First-principles data

optB88-vdW run on PbZnTe2 (P3m1) finished: hole mass (harmonic mean over directions) = 0.358 m_e, elastic constant C11 = 48.49 GPa, elastic constant C12 = 19.13 GPa, elastic constant C13 = 17.10 GPa, elastic constant C33 = 35.59 GPa
PBEsol run on MgLa₂BiO₆ (R3̄, No. 148), at p = 4 GPa finished: change in volume = -3.537 %
rigid-ion Morse (force field) run on Ruddlesden-Popper barium orthostannate (I4/mmm, No. 139), (110) plane strained biaxially by +1.5% finished: energy relative to the unstrained cell = 4.748 meV/atom, mean in-plane stress, positive in tension = 3.003 GPa
MACE-MPA-0 (machine-learned potential) run on Ta3Pt3Ge2Si (P-6) (remark: without LO-TO splitting) finished: top optical phonon = 401 cm⁻¹
PBEsol run on Ga5InN6 (R3) finished: mean electron mass = 0.14 electron masses
PBEsol run on zinc-blende BP (F-43m), -4.5% biaxial strain in the (111) plane, other dimensions held finished: static permittivity = 9.7 [expt.: unstrained BP (cubic, F-43m): static permittivity = 11 (298 K)]
HSE06 run on cubic perovskite STO, +1% uniaxial strain parallel to [110] finished: calculated smallest direct gap = 3.656 eV [expt.: unstrained SrTiO3 (Pm-3m): smallest direct gap = 3.85 eV (spectroscopic ellipsometry at room temperature)]
PBE run on α-sodium aluminate, -0.5% uniaxial strain parallel to [11̄00] finished: lattice constant c = 16.09 Å, density = 3.498 g/cm³, mean distance to the nearest neighbour = 2.051 Å, shortest distance from Al to its first shell of neighbours = 1.947 Å, longest distance from Al to its first shell of neighbours = 1.957 Å, mean transverse strain = 0.098 % [expt.: NaAlO2 (α-NaFeO2 type, R-3m): a = 2.868, c = 15.88 Å (high-pressure form, synthesised at 110 kbar and 900 C), density = 3.61 g/cm³ (high-pressure form, synthesised at 110 kbar and 900 C)]
MACE-MPA-0 (machine-learned potential) run on Ba4PbTi5O15 (P4/mmm), -1% uniaxial strain along [110] finished: volume = 12.9 Å³ per atom
MACE-MPA-0 (machine-learned potential) run on paraelectric LiNbO3 (R-3c) finished: volume = 11.2 Å³ per atom [expt.: volume = 10.29 Å³/atom (diffraction)]
PBE+U run on pyrophanite (manganese titanate) (R3̄, No. 148), +2% uniaxial strain parallel to [0001] finished: net moment = 0.00 μB per atom
PBEsol run on hexagonal lanthanum oxysulfide (P3̄m1, No. 164), (101̄0) plane strained biaxially by +1.2% (remark: doubtful) finished: mean electron mass = 0.95 electron masses
PBE run on Ag₃Bi₂SbS₆ (P3̄m1, No. 164) finished: volume = 22.2 Å³ per atom
PBEsol run on Ti₂W₂Cu (Cm, No. 8), [010] axis strained by +2%, remaining dimensions unchanged finished: mean distance to the nearest neighbour = 2.668 Å, shortest distance from Ti to its first shell of neighbours = 2.692 Å, longest distance from Ti to its first shell of neighbours = 3.299 Å
r2SCAN run on PbGeSSe (R3m, No. 160) finished: calculated smallest direct gap = 0.298 eV
PBEsol run on InBNP (P3m1, No. 156), at p = 12 GPa finished: calculated band gap = 0.00 eV
LDA run on rock-salt HfC (Fm-3m) finished: density of states within about 0.2 eV of the Fermi level = 0.144 states/eV per atom
LDA run on PbCd₃S₄ (R3m, No. 160) finished: volume = 26.3 Å³ per atom
RPBE run on Nb₃MoN₄ (P6̄m2, No. 187) finished: calculated band gap = 0.00 eV
PBE run on CdPbSSe (R3m, No. 160) finished: hole mass (harmonic mean over directions) = 0.499 m_e
PET-OMat-S (machine-learned potential) run on ZrNi₆Si₆ (P6/mmm, No. 191), -0.75% uniaxial strain parallel to [0001] finished: volume = 12.3 Å³ per atom
PBEsol run on YAlS3 (Pm-3m), at 2.5 GPa (remark: doubtful) finished: lowest optical phonon at the zone centre (negative if imaginary) = -169.9 cm⁻¹
r2SCAN run on ordered MgS₀.₈₇₅Se₀.₁₂₅ (P3m1, No. 156), +1% uniaxial strain parallel to [0001] finished: calculated band gap = 3.37 eV
AM05 run on ScPb₂NbO₆ (Pmm2, No. 25) (remark: doubtful) finished: hole mass (harmonic mean over directions) = 0.605 m_e